Simulation summary

| crystal | symmetry | system | method | theoretical electronic band gap [eV] | expt. |
|---|---|---|---|---|---|
| α-diarsenic triselenide | - | freestanding sheet, 1 layer | PBE0@PBE | 3.31 | bulk As2Se3 (monoclinic, P21/c): optical gap = 2.0 eV (single crystal, 10 K, direct-transition fit to absorption edge) |
| Sc3In2GaN6 | C2/m | - | r²SCAN | 2.16 | - |
| ordered K3AuSi1.5Ge2.5 | Pm | - | HSE06@PBE | 1.05 | - |
| nickel trialuminide (NiAl3) | R-3m | (11-20) surface plane, 5.7 Å film | PBEsol | 0.00 | bulk NiAl3 (Pnma): band gap = 0 eV (metallic, no gap) |
| orthorhombic MgSiN2 | Pna21 | (100) surface, 10.6 Å film | HSE06@PBE | 3.42 | bulk MgSiN2 (wurtzite-type superstructure, orthorhombic, Pna21): band gap = 5.6 eV (powder, X-ray absorption and emission spectroscopy) |
| thortveitite-type In2Ge2O7 | C2/m | (110) surface, 10.5 Å film | LDA | 1.50 | bulk In2Ge2O7 (C2/m): band gap = 4.43 eV |
| disilver selenide (Ag2Se) | Cmcm | - | GLLB-SC | 1.07 | Ag2Se (β): band gap = 0.07 eV |
| Cu3Al4 | C2/m | (100) surface plane, 4.4 Å film | r²SCAN | 0.00 | - |